PBE gives AgCuIn2Se4 in I-4 a formation energy of -0.43 eV per atom.
LDA gives AgAuNi2Pd2Sn2 in P3m1 (1 + 1 superlattice) a volume of 17.2 Å³ per atom.
MACE-MPA-0 (machine-learned potential) gives PdPtGe2 in Pmc2_1 an elastic Debye temperature of 255.3 K.
PBEsol predicts that EuSrAu2As2 in P-3m1 has a density of states within about 0.4 eV of the Fermi level of 0.851 states/eV per atom, a spin polarisation near the Fermi level of 68.69 % and a largest spin moment on one atom of 6.563 μB.
PET-OMat-S (machine-learned potential) predicts that AlGaSb2 in P3m1 has a volume of 30.1 Å³ per atom.
SevenNet-l3i5 (machine-learned potential) predicts that Co6NiPd in Pmm2 (1 + 1 superlattice) has a volume of 11.5 Å³ per atom.
PBEsol predicts that CsRbSe in P4/mmm (4 + 4 superlattice) has a density of 3.677 g/cm³, a mean distance to the nearest neighbour of 3.514 Å, a lattice constant a of 5.743 Å, a lattice constant c of 32.56 Å, a mean distance from Rb to its 4 nearest neighbours of 3.473 Å and a mean distance from Cs to its 4 nearest neighbours of 3.568 Å.
PBEsol predicts that ordered Ta0.5Nb0.5WCN in Pmm2 (1 + 1 superlattice) has a density of states within about 0.4 eV of the Fermi level of 0.138 states/eV per atom.
PBE+D3(BJ) predicts that K2TlInO2Se2 in Pmm2 (2 + 2 superlattice) has a volume of 26.7 Å³ per atom.
PET-MAD-S 1.6 (machine-learned potential) gives ordered Hf0.5Zr0.5N in P-6m2 a volume of 11.8 Å³ per atom.
SevenNet-l3i5 (machine-learned potential) gives RuCoZnSi in F-43m a bulk modulus of 211 GPa.
r2SCAN predicts that FeNiB2 in Pmn21 (remark: doubtful: it includes the strain energy of another functional's geometry) has a formation energy of -0.21 eV per atom.
PET-OMat-S+D3(BJ) (machine-learned potential) gives a two-dimensional (2D) nanosheet of platinum(IV) sulfide (PtS2) (two layers, turned 180°, S over a deeper S) a binding energy of the two layers of 0.467 J/m².
PBEsol predicts that BTaO4 in I41/amd has a formation energy of -2.81 eV per atom.
r2SCAN predicts that Mo2AsPO in P2/m (1 + 1 superlattice) has a density of states within about 0.4 eV of the Fermi level of 0.624 states/eV per atom.
LDA gives strontium disulfide (SrS2) in I4/mmm a calculated band gap of 1.40 eV. Measurements on SrS2 (C2/c) find a band gap of 2.47 eV (nanostructure, diffuse reflectance).
r2SCAN+rVV10 gives HfTiSi2 in Cmmm a formation energy of -0.48 eV per atom.
HSE06@PBE predicts that ordered Cd0.5Mg0.25Zn0.25Te in I-4 (1 + 1 superlattice) has a calculated band gap of 2.04 eV.
PBE gives ordered CoCuAl0.5In0.5 in P3m1 (2 + 2 superlattice) a magnetic moment of 0.41 μB per atom.
PBEsol predicts that ordered Ba0.5Ca0.5NbO3 in Amm2 has a calculated band gap of 0.00 eV.
PBEsol gives Pd2CoNiSi4 in P2_1/m (2 + 2 superlattice) a density of states within about 0.4 eV of the Fermi level of 0.245 states/eV per atom.
PET-OMAD-S (machine-learned potential) gives Y2GaN3 in P-3m1 a volume of 12.6 Å³ per atom.
LAK gives CdSnNP in P3m1 a calculated band gap of 0.00 eV.
PBE predicts that ZnPb4 in Ccce (remark: doubtful) has a density of states within about 0.4 eV of the Fermi level of 0.476 states/eV per atom.
PBE+D3(BJ) predicts that a two-dimensional (2D) nanosheet of indium(II) sulfide (InS) (two layers, parallel, S over S) has a lattice constant a of 3.867 Å, a mean distance to the nearest neighbour of 2.534 Å, a height between the outermost atoms of 14.00 Å and a spacing of the two layers' centres of 8.809 Å.
WC gives NbC in P-6m2 a density of states within about 0.4 eV of the Fermi level of 0.747 states/eV per atom.
PBE0 gives ordered ZnSe0.5S0.5 in Pmn2_1 a calculated band gap of 3.52 eV.
AM05 gives PdRh in R-3m (1 + 1 superlattice) a calculated band gap of 0.00 eV.
LDA gives a two-dimensional (2D) nanosheet of NbSSe (two layers, turned 180°, Se over S) a density of states within about 0.2 eV of the Fermi level of 0.887 states/eV per atom and a binding energy of the two layers of 0.153 J/m².
r2SCAN+D3(BJ) gives a two-dimensional (2D) nanosheet of tantalum(IV) sulfide (TaS2) a lattice constant a of 3.372 Å, a mean distance to the nearest neighbour of 2.468 Å and a height between the outermost atoms of 3.034 Å.
PBE predicts that infinite-layer CaCoO2 in P4/mmm has a density of states within about 0.4 eV of the Fermi level of 0.683 states/eV per atom, a spin polarisation near the Fermi level of -72.96 % and a largest spin moment on one atom of 1.784 μB.
PET-OMat-S (machine-learned potential) gives ScInGaN3 in Cm a formation energy of -0.70 eV per atom.